First-principles data

Within r2SCAN, tetragonal NbNi4In (P4/nmm) is found to have a formation energy of -0.1 eV/atom.
Within HSE06+D3, tetragonal Cd2ZnBeTe4 (I-42m) is found to have a formation energy of -0.5 eV/atom.
Within r2SCAN, monoclinic V5O9 (C2/m) is found to have a formation energy of -2.5 eV/atom. Measurements on V5O9 (P-1) find a formation enthalpy of -3393 kJ/mol (powder, 298.15 K, combustion calorimetry).
hexagonal BaPb3O4 (P-62c) was studied in vdW-DF-cx, where its formation energy equals -1.6 eV/atom.
Within HSE06, monoclinic Ca3MgGa6O12(O2) (Cm) is found to have a formation energy of -2.2 eV/atom.
PbMg15Te16 (P-4m2) was studied in r2SCAN, where its formation energy equals -1.0 eV/atom.
Within r2SCAN, monoclinic NiIrGe2 (P2_1/m) is found to have a formation energy of -0.3 eV/atom.
Within r²SCAN+rVV10, orthorhombic B2AsP (Pmc2_1) is found to have a formation energy of -0.3 eV/atom.
hexagonal HfPd3 (P6_3/mmc) was studied in r2SCAN, where its formation energy equals -0.8 eV/atom.
hexagonal NbWC2 (P6_3/mmc) was studied in r2SCAN, where its formation energy equals -0.3 eV/atom.
Os3Ir7Al11 (Cmmm) was studied in r2SCAN, where its formation energy equals -0.9 eV/atom.
orthorhombic Bi2Mg10Te7 (Imm2) was studied in r²SCAN+rVV10, where its formation energy equals -0.8 eV/atom.
cubic Cu4Si (P2_13) was studied in r2SCAN, where its formation energy equals -0.1 eV/atom.
triclinic Cs4BeGa3Ti3O12(AsO4) (P1) was studied in HSE06, where its formation energy equals -2.4 eV/atom.
orthorhombic TaNiGe (Pnma) was studied in OFR2, where its formation energy equals -0.4 eV/atom.
hexagonal LiCa2Si3 (P6/mmm) was studied in PBEsol, where its formation energy equals -0.5 eV/atom.